At the DFT-LDA level, orthorhombic perovskite BaPbO3 (remark: doubtful: the gap is so narrow that the bands may be inverted) shows a hole mass (harmonic mean over directions) of 0.709 m_e. At the SevenNet-l3i5+D3(BJ) (machine-learned potential) level, CdZnSe2 [P-4m2] shows a shear modulus (Hill average) of 14.61 GPa, a Young's modulus (Hill average) of 40.27 GPa, an energy relative to the R3m structure of -11.86 meV/atom, a Poisson's ratio (Hill average) of 0.378, a longitudinal speed of sound in a polycrystal of 3.697 km/s and a transverse speed of sound in a polycrystal of 1.638 km/s. At the DFT (PBEsol) level, HfTiSi2O8 [Pmmm] shows a volume of 9.7 Å³/atom. At the DFT (PBE) level, CoAl [C2/m] ((010) plane strained biaxially by +2%) shows a volume of 12.5 Å³/atom. According to DFT (PBEsol), Y2Sc2GaN5 [R3m] ((0001) plane strained biaxially by -2%) (remark: doubtful: the gap is so narrow that the bands may be inverted) has a hole mass (harmonic mean over directions) of 0.493 m_e. At the PBE+D3(BJ) level, H4ScNF4 [I4/mcm] (remark: doubtful) shows a hole mass (harmonic mean over directions) of 1.689 m_e. According to PET-OMAD-S (machine-learned potential), Hf2Ti2CN3 [R3m] has an energy of formation of -1.71 eV/atom. According to DFT (PBEsol), half-Heusler YPtSb ((001) plane strained biaxially by -2%) has a lowest optical phonon at the zone centre (negative if imaginary) of 135.5 cm⁻¹. According to DFT-LDA, MnAu [Pm-3m] (+1% uniaxial strain along [001], other dimensions held) has a calculated band gap of 0.00 eV. Experimentally, unstrained MnAu (phase not stated) has a band gap of 0 eV (metallic, no gap). At the DFT (PBEsol) level, α-NaVO3 ((100) plane strained biaxially by +1%, remaining dimensions unchanged) shows a mean distance to the nearest neighbour of 1.819 Å, a shortest distance from O to its first shell of neighbours of 1.643 Å and a longest distance from O to its first shell of neighbours of 1.804 Å. According to PBE+D3(BJ), MgZnO2 [Cm] (remark: doubtful: it includes the strain energy of another functional's geometry) has an energy relative to the Cm order with 56% unlike pairs of 0.744 meV/atom. According to DFT (PBEsol), 4H-BaSrMn2O6 ((0001) plane strained biaxially by +3%, remaining dimensions unchanged) (remark: not the ground state) has a calculated band gap of 0.42 eV. At the r2SCAN meta-GGA level, KCs3BrICl2 [P4/mmm] shows a calculated smallest direct gap of 4.736 eV. At the DFT (PBE) level, AuNbCGe [R3m] shows a volume of 17.9 Å³/atom. At the MACE-MPA-0 (machine-learned potential) level, CoNiCu2 [Pmm2] (uniaxial strain ε = +2% along [100]) shows a volume of 11.5 Å³/atom. At the DFT (PBEsol) level, InAlS3 [R-3] shows a lattice constant a of 6.277 Å, a lattice constant c of 17.05 Å, a density of 4.074 g/cm³ and a mean distance to the nearest neighbour of 2.424 Å. According to PBE+U, Sr3BiCoO6 [R-3c] has an energy of formation of -2.39 eV/atom. At the DFT (PBEsol) level, SnPb3Ge4 [Pmm2] shows a density of 6.981 g/cm³, a mean distance to the nearest neighbour of 2.692 Å, a lattice constant a of 4.426 Å, a lattice constant b of 8.846 Å, a lattice constant c of 6.262 Å and a mean distance from the Pb site to its 4 nearest neighbours of 2.726 Å. At the DFT-LDA level, Sn2OF2 [C2/m] (uniaxial strain ε = -2.25% along [001]) shows a mean electron mass of 0.85 m_e. At the rev-vdW-DF2 level, HfWO5 [Pmc2_1] shows an energy of formation of -2.62 eV/atom. According to rSCAN, rutile TiO2 (ε = +2% along [001], all other strain components zero) has an energy relative to the unstrained cell of 5.961 meV/atom and a uniaxial stress, positive in tension of 9.738 GPa. At the HSE06@PBE level, SiGeO4 [Cmmm] ((001) plane strained biaxially by -2.25%) shows a calculated band gap of 5.41 eV. According to DFT (PBEsol), Y2O3 [R-3c] (2 GPa) has a volume of 14.1 Å³/atom. Experiment gives Y2O3 (Ia-3) at ambient pressure a volume of 14.91 Å³/atom (diffraction). According to DFT (PBEsol), Li3Pt [Fm-3m] has an energy of formation of -0.36 eV/atom. According to r2SCAN meta-GGA, CaMgV2O6 [Cmcm] has a net moment of 0.00 μB/atom. At the DFT (PBE) level, Mg3ZnO4 [Pm-3m] (+3.6% [001]/[110] shear strain) shows a lowest optical phonon at the zone centre (negative if imaginary) of 175.5 cm⁻¹ and a mean electronic relative permittivity of 3.731. According to DFT (PBEsol), La2TiScO6 [P4/mmm] has a volume of 12.5 Å³/atom. According to CHGNet 0.3.0 (machine-learned potential), Mg4Zn3O7 [R3m] has a volume of 9.9 Å³/atom. At the PET-OMat-S (machine-learned potential) level, rock-salt LuS [Fm-3m] shows a volume of 19.4 Å³/atom. When it is measured, the volume is 19.21 Å³/atom (diffraction). At the r2SCAN meta-GGA level, Ti2TaNbAl12 [Pmmm] shows a calculated band gap of 0.00 eV. At the DFT (PBEsol) level, NaSrTa2O6 [Cmmm] ((001) plane strained biaxially by +2%, remaining dimensions unchanged) (remark: doubtful) shows a density of states within about 0.2 eV of the Fermi level of 0.171 states/eV per atom, an energy relative to the unstrained cell of 11.22 meV/atom and a mean in-plane stress, positive in tension of 7.567 GPa. According to PBE+U, EuRh6Pb6 [Cmcm] has a volume of 20.6 Å³/atom.